Calculated properties

| compound | space group | case | method | remark | result | expt. |
|---|---|---|---|---|---|---|
| Hf3WO8 | Pmmm | +2% biaxial strain in the (001) plane | PBEsol | doubtful: the average over energy may be far from the value at the Fermi level itself, and can even change the other way | density of states within about 0.4 eV of the Fermi energy 0.411 states/eV per atom | - |
| cubic perovskite PbHfO3 | - | pressure: 3 GPa | PBEsol | - | a-axis lattice constant 4.085 Å; theoretical density 10.56 g/cc; mean distance to the closest neighbouring atom 2.212 Å; average of the 12 shortest interatomic distances from the Pb site 2.889 Å | - |
| BAl2N3 | P3m1 | pressure: 3 GPa | HSE06@PBE | - | computed smallest valence-to-conduction band gap at the same k-point 5.445 eV | - |
| Ge5SiN8 | Pm | - | PBEsol | - | distance from nitrogen to the closest atom in its first coordination shell 1.738 Å; d_max from N to its first coordination shell 1.873 Å | - |
| AlRu | Pm-3m | on the lattice of AlNi | r2SCAN | without LO-TO splitting | top zone-centre optical mode 405 cm⁻¹ | - |
| Sn3GeSi2N8 | Pm | at 2 GPa | HSE06@PBE | - | computed smallest valence-to-conduction band gap at the same k-point 2.622 eV | - |
| RuO2 | P42/mnm | - | PBE | - | density of states within about 0.2 eV of the Fermi energy 0.570 states/eV per atom | - |
| RuCoCuAl3 | Amm2 | uniaxial strain ε = +1.2% along [100] | CHGNet 0.3.0 (machine-learned potential) | - | average volume per atom 12.8 Å3/atom | - |
| MgCd2ZnSe4 | Amm2 | - | r2SCAN | - | computed VBM–CBM gap 1.60 eV | - |
| NaLiBa2As2 | P-62m | - | PET-OMat-S (machine-learned potential) | - | average volume per atom 29.6 Å3/atom | - |
| GeSiO4 | Pc | +1.5% uniaxial strain along [010], other dimensions held | PBEsol | - | conduction-band effective mass 0.61 m_e | - |
| Ge13Si3 | Cm | uniaxial strain ε = -0.5% along [010] | PBE | - | average volume per atom 23.2 Å3/atom | - |
| PdAl | R-3m | - | r2SCAN | - | theoretical density 7.576 g/cc; mean distance to the closest neighbouring atom 2.623 Å; a-axis lattice constant 2.887 Å; unit-cell edge length c 12.15 Å; average of the 6 shortest interatomic distances from the Pd site 2.623 Å | PdAl (rhombohedral, R-3): density = 7.75 g/cm³ (298 K, X-ray density, X-ray diffraction) |
| thortveitite (Sc2Si2O7) | C2/m | - | PBE | - | average volume per atom 11.8 Å3/atom | volume = 11.47 Å³/atom (diffraction) |
| MgZnO2 | P3m1 | +3% uniaxial strain along [11-20] | r2SCAN | - | static ε_r 7.4 | - |
| WMoTe4 | Cm | - | PBE+D3(BJ) | doubtful | static ε_r 18.6 | - |
| Ge2ZrTiO6 | P4mm | - | PBEsol | - | conduction-band effective mass 0.44 m_e | - |
| Ga4SeS3 | P3m1 | at 2 GPa | PBE+D3(BJ) | - | average volume per atom 21.1 Å3/atom | - |
| Ge3Si13 | Cm | +1.6% biaxial strain in the (001) plane | HSE06@PBE | - | computed smallest valence-to-conduction band gap at the same k-point 1.399 eV | - |
| NiAs-type MoN | P63/mmc | -2% uniaxial strain along [1-100] | PBE | - | a-axis lattice constant 2.819 Å; unit-cell edge length c 5.704 Å; theoretical density 9.184 g/cc; mean distance to the closest neighbouring atom 2.168 Å; distance from molybdenum to the closest atom in its first coordination shell 2.168 Å; d_max from Mo to its first coordination shell 2.174 Å | unstrained MoN (phase not stated): density = 9180 kg/m³, or 9.18 g/cm³ |
| Sn2HgSeTe2 | P3m1 | - | rSCAN | doubtful: it includes the strain energy of another functional's geometry | formation energy from the elements -0.21 eV/atom | - |
| NaY2CuS4 | Cmcm | - | PET-MAD-S 1.6 (machine-learned potential) | - | formation energy from the elements -1.91 eV/atom | - |
| GeSi2N4 | Pm | +1% biaxial strain in the (001) plane | HSE06@PBE | - | computed smallest valence-to-conduction band gap at the same k-point 4.845 eV | - |
| WSiGe | P3212 | -0.75% uniaxial strain along [0001] | MACE-MPA-0 (machine-learned potential) | - | average volume per atom 14.1 Å3/atom | - |
| HfZrC2 | P4/mmm | uniaxial strain ε = -0.5% along [001] | PBE | - | density of states within about 0.2 eV of the Fermi energy 0.140 states/eV per atom; strain-induced change in total energy 0.474 meV per atom; applied uniaxial stress (σ > 0 for tension) -2.275 GPa | - |
| KNaTa2O6 | P4/mmm | - | revPBE | - | computed smallest valence-to-conduction band gap at the same k-point 2.417 eV | - |
| FeCo6Pt7 | P4/mmm | -1.5% equibiaxial strain in (001) | PBE | - | average volume per atom 13.4 Å3/atom | - |
| CaGeMoO6 | P312 | - | rVV10 | - | average volume per atom 12.7 Å3/atom | - |
| PbSi4Ge5 | I-4m2 | -1% equibiaxial strain in (001) | PBE | - | average volume per atom 23.6 Å3/atom | - |
| Pt | Fm-3m | - | MS2 | - | density of states within about 0.2 eV of the Fermi energy 1.701 states/eV per atom; Fermi-surface average of v_F 4.484 10⁵ m/s; Voigt–Reuss–Hill shear modulus 62.37 GPa; E_VRH 174.7 GPa; single-crystal elastic constant C11 359.9 GPa; single-crystal elastic constant C12 259.1 GPa | shear modulus = 61 GPa (fcc), Young's modulus = 170 GPa (fcc), C11 = 346.7 GPa (fcc, 298 K), C12 = 250.7 GPa (cubic, single crystal) |
| InGa3TeSe3 | P3m1 | pressure: 6 GPa | PBE+D3(BJ) | - | ΔV/V -12.92 % | - |
| BiTeBr | Pnma | - | r2SCAN+D4 | - | conduction-band effective mass 0.27 m_e | BiTeBr (P3m1): electron mass = 0.16 m_e (in the basal plane, Shubnikov-de Haas oscillations) |